DFT results

We ran PBEsol on Cs2KMnF6 [Fm-3m] and found that its m_spin(Mn) is 3.13 μ_B.
We ran PBEsol on orthorhombic bixbyite manganic oxide and found that its m_spin(Mn) is 3.20 μ_B. Experimentally, Mn2O3 (Pbca) has an ordered moment of 3.1 μB (for Mn, 2 K, neutron powder diffraction).
When Mn4Nb2O9 [P-3c1] is calculated with revPBE+D3 (remark: D3 may have made this false), the m_spin(Mn) is 3.96 μ_B. In experiments on it, the ordered moment is 5 μB (for Mn, approximate, neutron diffraction).
When Cu2Sb-type dimanganese antimonide is calculated with BLYP, the m_spin(Mn) is 3.49 μ_B. Measurements on it find an ordered moment of 2.1 μB (for Mn, site I, neutron diffraction).
When spinel MnV2O4 is calculated with r2SCAN+rVV10, the m_spin(Mn) is 3.86 μ_B and the m_spin(V) is 1.51 μ_B. As measured, it has an ordered moment of 4.2 μB (for Mn, roughly, at 5 K, by neutron diffraction, on a powder) and an ordered moment of 1.3 μB (for V, roughly, at 5 K, by neutron diffraction, on a powder).
When L12 Mn3Ir is calculated with PBE, the m_spin(Mn) is 2.67 μ_B. Measurements on Mn3Ir (Pm-3m) find an ordered moment of 2.6 μB (L12 (AuCu3 type), for Mn).
We ran r2SCAN on cubic perovskite potassium trifluoromanganate and found that its m_spin(Mn) is 4.19 μ_B. Experiment gives KMnF3 (Pm-3m) an ordered moment of 5.1 μB (perovskite, for Mn, neutron diffraction).
When full-Heusler Ru2MnSi is calculated with SCAN, the m_spin(Mn) is 3.21 μ_B.
We ran rVV10 on alpha-manganese(II) molybdate [C2/m] and found that its m_spin(Mn) is 3.89 μ_B.
We ran RPBE on Mn3B4 [Immm] and found that its m_spin(Mn) is 1.80 μ_B. In experiments on it, the ordered moment is 0.44 μB (powder, for Mn, Mn at 4(g) site, neutron diffraction).
When hexagonal manganese monoarsenide is calculated with BEEF-vdW, the m_spin(Mn) is 3.31 μ_B and the m_spin(As) is 0.14 μ_B. As measured, it has an ordered moment of 3.4 μB (NiAs type, for Mn) and an ordered moment of 0.23 μB (NiAs type, for As, antiparallel to Mn moment, ferromagnetic state, neutron diffraction).
When rutile-type manganous fluoride is calculated with r2SCAN+rVV10, the m_spin(Mn) is 4.20 μ_B. In experiments on MnF2 (P42/mnm), the ordered moment is 5 μB (rutile, for Mn).
When C14 ScMn2 [P63/mmc] is calculated with optB86b-vdW, the m_spin(Mn) is 1.20 μ_B.
When α-manganous sulfate is calculated with r2SCAN+D3 (remark: D3 may have made this false), the m_spin(Mn) is 4.19 μ_B. In experiments on it, the ordered moment is 4.8 μB (for Mn, 4.2 K, neutron powder diffraction).
We ran LAK on FeB-type manganese monoboride and found that its m_spin(Mn) is 2.51 μ_B.
When rhodochrosite (MnCO3) [R-3c] is calculated with LAK, the m_spin(Mn) is 4.30 μ_B. In the lab, it shows an ordered moment of 5 μB (calcite, for Mn).
When cubic perovskite thallium manganese trichloride is calculated with vdW-DF-cx, the m_spin(Mn) is 4.20 μ_B. In experiments on TlMnCl3 (phase not stated), the ordered moment is 4.7 μB (for Mn, 4.2 K, neutron diffraction).
We ran rVV10 on half-Heusler MnPtSn [F-43m] and found that its m_spin(Mn) is 3.69 μ_B. Experimentally, it has an ordered moment of 3.52 μB (cubic half-Heusler, for Mn, 2 K, powder neutron diffraction).
We ran RPBE on Mn3Ta2O8 [I41/a] and found that its m_spin(Mn) is 4.14 μ_B.
When crednerite (CuMnO2) is calculated with B3LYP, the m_spin(Mn) is 3.30 μ_B. In the lab, it shows an ordered moment of 3.03 μB (for Mn, 4 K, neutron powder diffraction).
We ran r2SCAN on Pb2MnO4 [P-421c] and found that its m_spin(Mn) is 2.46 μ_B.
We ran rVV10 on Mn7SiO12 [I41/acd] and found that its m_spin(Mn) is 3.91 μ_B.
We ran r2SCAN0 on MnGa4 [Im-3m] and found that its m_spin(Mn) is 3.25 μ_B. In the lab, it shows an ordered moment of 0.8 μB (for Mn, at 1.5 K, by neutron powder diffraction, on a polycrystal).
When HoMnO3 (holmium manganite) [P63cm] is calculated with MS2 (remark: 4f moments left out), the m_spin(Mn) is 3.08 μ_B. In experiments on it, the ordered moment is 3.1 μB (for Mn, 2 K, neutron powder diffraction).